{"compound": "Hf₅TaAlC₃", "space_group": "P3m1", "method": "MACE-MPA-0 (machine-learned potential)", "volume [Å^3/atom]": 16}
{"compound": "ludlockite PbFe₄As₁₀O₂₂", "system": "biaxially strained by -0.5% in the (001) plane", "experiment": "unstrained PbFe4As10O22 (P-1): volume 15.02 Å³/atom (diffraction)", "method": "rVV10", "remark": "not the ground state", "volume [Å^3/atom]": 15}